First-principles data

Compound & Symmetry & System & experiment & Functional & Theoretical energy band gap [eV] \\
\hline
La$_{2}$NiSnO$_{6}$ & P2$_{1}$/c & - & - & HSE06 & 4.81 \\
YTi$_{15}$O$_{24}$ & P1 & - & - & r2SCAN+U & 0.74 \\
HfAl$_{3}$Si & Pmmn & - & - & r2SCAN & 0.00 \\
Gd3TiO6 & P1 & - & - & r2SCAN+U & 0.90 \\
NiFe$_{2}$O$_{4}$ & P4$_{1}$22 & - & - & r2SCANh & 2.44 \\
Nb$_{2}$MoO$_{7}$ & P2$_{1}$/c & - & - & HSE06+D3 & 0.19 \\
Cs$_{2}$SiSb$_{2}$ & Ibam & - & - & HSE06 & 1.22 \\
CoSi$_{2}$Bi & P$\bar{3}$m1 & no spin & - & r2SCAN+rVV10 & 0.00 \\
Sn2Sb2O5 & P21/c & - & - & r2SCAN & 0.00 \\
Ba$_{6}$SrI$_{14}$ & R$\bar{3}$ & - & - & HSE06 & 4.42 \\
BeB2CN4 & I-42m & - & - & HSE06 & 5.58 \\
Ca$_{3}$Al$_{2}$F$_{12}$ & Ia$\bar{3}$d & - & - & HSE06 & 10.00 \\
In2CrO3 & C2/m & - & - & r2SCAN+U & 0.88 \\
KCN & P6$_{3}$mc & - & - & r2SCAN & 6.00 \\
Nb3WC4 & Pmmn & - & - & PBEsol & 0.00 \\
ordered Ga$_{0.8}$Al$_{0.2}$As & I$\bar{4}$m2 & - & Ga0.8Al0.2As (alloy, F-43m): band gap = 1.76 eV (film, low temperature, -400 mV bias, photocurrent onset) & r2SCAN & 1.22 \\
K$_{3}$OsTa$_{2}$O$_{6}$(BO$_{3}$)$_{2}$ & Ima2 & - & - & r2SCAN & 1.18 \\
BeWMoN$_{4}$ & R3m & - & - & r2SCAN & 0.42 \\
CuNi$_{4}$Se$_{5}$ & Cmcm & - & - & r2SCAN+rVV10 & 0.00 \\
Sb$_{2}$Se$_{2}$S & P$\bar{3}$m1 & - & Sb2Se2S (alloy, Pnma): band gap = 1.25 eV (nanostructure, optical absorption) & HSE06 & 0.39 \\
ScVWO$_{7}$ & P1 & - & - & r2SCAN+rVV10 & 3.29 \\
Cr$_{6}$Si$_{5}$ & Ibam & - & - & r2SCAN & 0.00 \\
BiAl3Te3 & R-3m & - & - & r2SCAN+rVV10 & 1.22 \\
Li$_{12}$La$_{3}$As$_{7}$ & P1 & - & - & HSE06 & 1.10 \\
Cd$_{3}$Fe$_{5}$Ga$_{4}$S$_{16}$ & P1 & - & - & r2SCAN & 0.39 \\
Sb$_{2}$SiSe$_{7}$ & P1 & - & - & r2SCAN+rVV10 & 0.79 \\
Cu2Mg4V2O11 & C2/m & - & - & HSE06 & 1.78 \\
Cs2CoO3 & Cmce & - & - & HSE06 & 3.05 \\
Mn$_{3}$In$_{5}$O$_{12}$ & P$\bar{6}$m2 & - & - & HSE06 & 1.37 \\
CuAu-ordered Ga2SbAs & P-4m2 & - & GaAs0.5Sb0.5 (alloy, F-43m): band gap = 0.81 eV & G0W0 with spin-orbit coupling & 0.51 \\
Zr$_{2}$TaN$_{3}$ & P6$_{3}$/mmc & - & - & r2SCAN & 0.00 \\
Pb$_{3}$Se$_{2}$Cl$_{2}$ & C2/m & - & - & G0W0 with spin-orbit coupling & 1.64 \\